{"formula": "LiMgCd2InS5", "sg": "#6", "xc": "hybrid DFT (HSE06)", "calculated band gap [eV]": 2.39}
{"formula": "Tl3Mo4O12", "sg": "#148", "xc": "r²SCAN+U", "G [GPa]": 9, "E [GPa]": 22}
{"formula": "HfInB", "sg": "#164", "xc": "DFT (r2SCAN)", "calculated density [g/cm³]": 10.33, "ΔE vs. competing phases [meV per atom]": 91, "E_coh [eV per atom]": 5.56, "total density of states (TDOS) at EF [per eV per atom]": 0.47}
{"formula": "Ba4InC6H4", "sg": "#164", "xc": "r²SCAN+rVV10, with faces that a learned potential relaxed and DFT didn't", "5 nm particle formation energy from slabs optimized with a machine learning potential rather than DFT [eV per atom]": -0.227}
{"formula": "KGd3O2NI3", "sg": "#12", "case": "site: Gd3", "xc": "an estimate of Ce³⁺'s light (PBEsol ΔSCF and a learned potential's force constants, scaled to measurement)", "estimated photon energy of 5d → 4f emission from trivalent cerium [eV]": 2.31}
{"formula": "β-yttrium disilicate", "xc": "hybrid DFT (HSE06)", "magnetic moment per atom [μB per atom]": 0.00}
{"formula": "Sc2W3O12", "sg": "Pbcn", "xc": "hybrid DFT (HSE06)", "magnetic moment per atom [μB per atom]": 0.00}
{"formula": "ordered Cd0.25Zn0.75S", "sg": "#121", "case": "P_S center", "xc": "the study of a defect (r²SCAN, against HSE06's band edges, with one trapped carrier's self-interaction removed)", "ΔEf of the defect at midgap under optimal growth conditions for its formation [eV]": 0.91}